How well do first-principles methods describe ZrAl3-type Pd3Tl?

Lattice constant a
- calculated, r2SCAN meta-GGA: 4.14 Å
- calculated, GGA-PBEsol: 4.101 Å
- expt.: 4.107 Å (X-ray and neutron powder diffraction)
- expt.: 4.117 Å (D023)

Lattice constant c
- calculated, GGA-PBEsol: 15.33 Å
- calculated, r2SCAN meta-GGA: 15.43 Å
- expt.: 15.303 Å (X-ray and neutron powder diffraction)
- expt.: 15.274 Å (D023)